DFT results

C54 NbSi2 (Fddd) / DFT (r2SCAN) / mass density: 5.62 g cm⁻³ / ΔE vs. competing phases: 25 meV per atom / cohesive energy Ec: 5.76 eV atom⁻¹ / total DOS at the Fermi energy: 0.26 per eV per atom; vs lab value: NbSi2 (hexagonal, P6222): density = 5.7 g/cm³ (298 K)
SrLa7Al8O24 (Pm-3m) / DFT (r2SCAN) / calculated band-gap energy: 0.00 eV
ordered Ba0.5Sr0.5I2 (#19), (111) surface plane / r²SCAN+rVV10 / surface formation energy: 0.31 J/m2
BiSc3(BO3)4 (#146) / DFT (r2SCAN) / volume per atom: 11.0 Å^3/atom
Ir3Pt5P3 (R3m), (02-21) surface / DFT (r2SCAN) / surface formation energy: 1.52 J/m2
HgAs2O6 (#162) / r²SCAN+D4 / volume per atom: 11.4 Å^3/atom; vs lab value: volume = 11.28 Å³/atom (293 K, diffraction)
Y7TiGeW7O32 (#1) / r²SCAN+U / volume per atom: 12.4 Å^3/atom
Zr2Sb2O7 (C2/c) / DFT (r2SCAN) / net magnetization: 0.00 Bohr magnetons per atom
Cu5S3 (C2/m), (001) surface / DFT-PBEsol / surface formation energy: 0.27 J/m2
Ag2MgGeO4 (#82) / DFT (r2SCAN) / shear modulus μ: 12 GPa / Young's modulus: 35 GPa
FeRhPt4 (#10) / DFT (r2SCAN) / ΔHf: -0.16 eV atom⁻¹
GaSnBi (#107), (110) surface plane / RPBE / surface formation energy: 0.24 J/m2
LaBeGe (#194), (10-12) surface plane / DFT (r2SCAN) (remark: on (10−12), next to Be and La) / r2SCAN energy of CH4 fragments coadsorbed on neighboring sites: -0.75 eV
β-ferric molybdate / r²SCANh / calculated smallest direct band-gap energy Eg,dir: 3.47 eV / mass density: 3.53 g cm⁻³ / ΔE vs. competing phases: -17 meV per atom
SrGa2O4 (strontium gallate) (#62) / hybrid DFT (HSE06) / calculated smallest direct band-gap energy Eg,dir: 4.68 eV
Bi3Sb2Te2 (#12) / r²SCAN+rVV10 / shear modulus μ: 13 GPa / Young's modulus: 34 GPa
α-MnS (Fm-3m) / DFT (r2SCAN) / mass density: 4.19 g cm⁻³ / ΔE vs. competing phases: 45 meV per atom / cohesive energy Ec: 4.17 eV atom⁻¹; vs lab value: density = 4.05 g/cm³ (alabandite, calculated from X-ray cell), cohesive energy = 185 kcal/mol (six-coordinate structure)
HfNiSn (hafnium nickel tin) (#131) / DFT (r2SCAN) / mass density: 10.34 g cm⁻³ / cohesive energy Ec: 5.22 eV atom⁻¹ / total DOS at the Fermi energy: 0.116 per eV per atom; vs lab value: HfNiSn (AgAsMg type, F-43m): density = 10.5 g/cm³ (powder, X-ray density)
Ba5Ag2(TeO6)(PO4)2 (#166) / DFT (r2SCAN) / net magnetization: 0.00 Bohr magnetons per atom
SnV2Br6 (C2/m) / r²SCAN+rVV10 / bulk modulus B: 19 GPa
Zn3Ga (#194) / DFT (r2SCAN) / shear modulus μ: 5 GPa / Young's modulus: 15 GPa
Bi2Cu4O5 (#5) / DFT (r2SCAN) / shear modulus μ: 20 GPa / Young's modulus: 52 GPa
Bi3Sc2Al3O12 (Ia-3d) / hybrid DFT (HSE06) / calculated smallest direct band-gap energy Eg,dir: 4.66 eV
AgAlO2 (silver aluminate) (#33) / DD-r²SCANH with spin-orbit coupling / calculated band-gap energy: 3.48 eV; vs lab value: band gap = 2.95 eV (powder)